## BeO (P42/mnm)
DFT (PBEsol) results
atomic volume: 7 A^3/atom
lab value: volume 6.97 Å³/atom (diffraction)

## MgGe3S2Se2 (R-3m)
DFT (PBEsol) results
atomic volume: 20 A^3/atom

## Cu1 Ta1 Ti1 (P4/nmm)
HISS results
atomic volume: 16 A^3/atom

## KHClI (Pm), at 4 GPa
PBEsol+D3(BJ) results
atomic volume: 23 A^3/atom